compound  space group  case  measured  method  remark  result
hexagonal Y₂CN₂O₂  #194  -  -  GW (G₀W₀@HSE06)  -  calculated smallest direct gap 5.862 eV
monoclinic Ga₂Al₄P₃As₃  #6  -1.5% equibiaxial strain in (001)  -  HSE06@PBE  -  calculated smallest direct gap 1.925 eV
Sc2Se3  Fddd  +2% biaxial strain in the (001) plane, other dimensions held  unstrained Sc2Se3 (Fddd): band gap 2.13 eV  r2SCAN  -  calculated smallest direct gap 1.075 eV
rhombohedral Pb₂Mg₃S₄Se  #160  -  -  r2SCAN  -  calculated smallest direct gap 1.397 eV
BeMgGe2P4  I-4  on the lattice of BeCdGe2P4  -  PBEsol  -  calculated smallest direct gap 1.211 eV
monoclinic C₂₂H₁₄N₂O₂S  #15  +1.6% equibiaxial strain in (100)  -  HSE06+D3(BJ)  -  calculated smallest direct gap 2.453 eV
triclinic C₄H₁₂F₄O₂Se₂Sn₂  #2  under 1 GPa  -  HSE06+D3(BJ)  -  calculated smallest direct gap 4.935 eV; hole mass (harmonic mean over directions) 1.946 m_e
tetragonal Bi₂O₃  #114  +1% equibiaxial strain in (001)  unstrained Bi2O3 (β, tetragonal, P-421c): band gap 2.58 eV  HSEsol  -  calculated smallest direct gap 2.576 eV
hexagonal PbS₂  #186  -  -  QSGW  -  calculated smallest direct gap 1.123 eV
tetragonal Ca₃Ga₂O₆  #139  -1% axial strain in the [100] direction  -  HSE06  -  calculated smallest direct gap 4.092 eV; median energy of the optical transitions 10.36 eV
NbSe2Cl2  -  sheet, +2% uniaxial strain in its plane, at right angles to a shortest lattice vector, other dimensions held  -  HSE12  -  calculated smallest direct gap 2.413 eV; hole mass (harmonic mean over directions) 7.029 m_e
orthorhombic Nb₂SbO₇F  #65  -3% equibiaxial strain in (001)  -  HSE06  -  calculated smallest direct gap 4.139 eV; energy relative to the unstrained cell 46.72 meV/atom; mean in-plane stress, positive in tension -22.24 GPa
SiBi4Se7  P-3m1  -4.5% biaxial strain in the (0001) plane  -  LDA  -  calculated smallest direct gap 0.451 eV
monoclinic Sr₂YBiO₂Te₃  #8  -1.2% equibiaxial strain in (001)  -  HSE06  -  calculated smallest direct gap 2.503 eV; energy relative to the unstrained cell 2.188 meV/atom; mean in-plane stress, positive in tension -0.951 GPa
monoclinic ordered HfS₁.₅Se₀.₅  #12  -  -  HSE06+D3(BJ)  -  calculated smallest direct gap 1.511 eV
cubic K₃AlF₆  #225  -2% equibiaxial strain in (001)  -  HSE06  -  calculated smallest direct gap 8.742 eV; energy relative to the unstrained cell 5.434 meV/atom; mean in-plane stress, positive in tension -2.381 GPa
tetragonal Mg₂Ge₅ZnO₈  #99  under 1.5 GPa  -  rev-vdW-DF2  -  calculated smallest direct gap 1.155 eV
monoclinic InAl₇As₇P  #8  -1.5% equibiaxial strain in (100)  -  HSE06  -  calculated smallest direct gap 1.981 eV
cubic KSrHfNbO₆  #216  -  -  HSE06  -  calculated smallest direct gap 3.954 eV
SrBiO3  P21/c  +1.5% shear strain between [100] and [010]  -  B3LYP  -  calculated smallest direct gap 2.653 eV
rhombohedral NaYbO₂  #166  -  band gap 4.5 eV (optical absorption)  DD-RSH-CAM  4f levels left out  calculated smallest direct gap 7.485 eV
YTaN2O  Fmmm  -  YTaN2O (alloy, Pnma): band gap 2.1 eV (diffuse reflectance)  DD-RSH-CAM  -  calculated smallest direct gap 1.841 eV
tetragonal Mg₄SSe₂Te  #121  -  -  r2SCAN  -  calculated smallest direct gap 3.088 eV
Fr3RbCu4  Pmmm  -  -  TASK  -  calculated smallest direct gap 0.868 eV